Simulation summary

Task: estimate the r2SCAN meta-GGA result for SrNb2O6 (strontium metaniobate) [C2/m].
Answer: volume 15 Å³ per atom
When SrNb2O6 (P21/c) is measured, the volume is 13.18 Å³/atom (diffraction).

Task: estimate the HSE06 hybrid DFT result for ordered Sc0.75Ga0.25N [Cmmm].
Answer: volume 11 Å³ per atom

Q: What does r2SCAN meta-GGA give for LuCu2O4 [I41/a]?
A: The magnetic moment is 0.1 μB per atom.

Task: estimate the r2SCAN meta-GGA result for Ga3In2Bi5 [I-4m2].
Answer: formation energy 0.0 eV per atom

Task: estimate the r2SCAN meta-GGA result for SrCaNI [P-3m1].
Answer: lowest optical phonon at the zone centre (negative if imaginary) 49.63 cm⁻¹, mean lattice thermal conductivity at 300 K 3.001 W/(m K), lattice thermal conductivity across the c axis at 300 K 3.641 W/(m K), lattice thermal conductivity along the c axis at 300 K 1.721 W/(m K) and mean lattice thermal conductivity at 300 K with a single isotope of each element 3.006 W/(m K)

Q: What does HSE12s+SOC give for Hf3C2F [P-3m1] (cell parameters taken from Hf3C2N)?
A: The density of states within about 0.2 eV of the Fermi level is 0.223 states/eV per atom.

Q: What does PET-OMat-S (machine-learned potential) give for TaRhPtZn [I-4m2]?
A: The shear modulus (Hill average) is 77.24 GPa, the Young's modulus (Hill average) is 207.0 GPa, the elastic constant C11 is 260.2 GPa, the elastic constant C12 is 197.8 GPa, the elastic constant C13 is 169.1 GPa and the elastic constant C33 is 355.4 GPa.

Q: What does rSCAN give for AuB [P4/nmm] (cell parameters taken from IrB) (remark: doubtful)?
A: The mean Fermi velocity is 6.502 10⁵ m/s.